formula	space group	system	functional	remark	result	observed
WSi5C6	P3m1	-	r2SCAN	without LO-TO splitting	maximum zone-center phonon frequency (no LO-TO splitting) 906 cm⁻¹	-
In1 Ir2 Y2	No. 71	+1.5% biaxial strain in the (100) plane	r2SCAN	-	cell volume per atom 21.8 Å³/atom	-
Pb1 Sn1 Te2	No. 160	+2.4% uniaxial strain along [1-100]	HSE06	without LO-TO splitting	maximum zone-center phonon frequency (no LO-TO splitting) 137 cm⁻¹	unstrained Pb0.5Sn0.5Te (alloy, cubic rocksalt, Fm-3m): highest zone-centre phonon = 41.13 cm⁻¹ (300 K, inelastic neutron scattering)
S3 Se1 Si2	No. 4	-	MACE-MPA-0+D3(BJ) (machine-learned potential)	-	VRH shear modulus G 10.51 GPa; Young's modulus (Voigt–Reuss–Hill average) 26.14 GPa; max. Γ phonon freq. (computed cell) 534.4 cm⁻¹; mixing enthalpy with respect to P21/c SiS₂ and P21/c SiSe₂ 3.753 meV/atom; ν (Hill average) 0.244	-
Ag2 In1 Ti1	No. 225	-	PBEsol	-	density of electronic states g(E) within roughly 0.2 eV on either side of the Fermi level 0.582 states/eV per atom; avg. Fermi velocity v_F 3.823 10⁵ m/s; VRH shear modulus G 26.56 GPa; Young's modulus (Voigt–Reuss–Hill average) 74.19 GPa; elastic stiffness coefficient c11 122.9 GPa; elastic stiffness coefficient c12 118.3 GPa	-
Ag5 Sc1 Si1	No. 123	-	PBEsol	-	room-temperature resistivity 18.0 uOhm cm	-
Pb3 Se2 Sn3 Te4	No. 12	-	rVV10	doubtful: it includes the strain energy of another functional's geometry	E_f -0.39 eV atom⁻¹	-
Cs2 I6 K1 La1	No. 146	-	r2SCAN	-	E_f -1.92 eV atom⁻¹	-
Al1 As1 In3 Sb3	No. 8	-1.5% uniaxial strain along [100], other dimensions held	r2SCAN	without LO-TO splitting	maximum zone-center phonon frequency (no LO-TO splitting) 329 cm⁻¹	-
Al3 Co2 Pd1	No. 164	-	vdW-DF2	-	calculated band gap 0.00 eV	-
Ga1 Mn2 Ti1	No. 225	+2.4% biaxial strain in the (001) plane, other dimensions held	PBEsol+DMFT	-	largest local d moment surviving at long times in the paramagnet 2.289 μB; maximum instantaneous local moment of a d shell 2.895 μB	-
L12 TiIr3	Pm-3m	-	PBEsol	-	density of electronic states g(E) within roughly 0.4 eV on either side of the Fermi level 0.716 states/eV per atom	-
BaAg2Sn2	I4/mmm	-0.75% biaxial strain in the (100) plane	optB88-vdW	-	density of electronic states g(E) within roughly 0.2 eV on either side of the Fermi level 0.383 states/eV per atom; energy difference ΔE with respect to the unstrained lattice 0.885 meV/atom; half-trace of the in-plane stress tensor (compression negative) -0.702 GPa	-
Cd1 Ni1 Rh1 Sn1	No. 216	-	MACE-MPA-0 (machine-learned potential)	-	lowest zone-centre optic mode frequency (negative when imaginary) 111.8 cm⁻¹	-
Ba1 F8 Pb1 Ra2	No. 123	-	optB88-vdW	doubtful: it includes the strain energy of another functional's geometry	E_f -3.68 eV atom⁻¹	-
As2 Cd1 K3 Rb1	No. 160	-	PBEsol0	-	calculated E_g (direct) 1.878 eV	-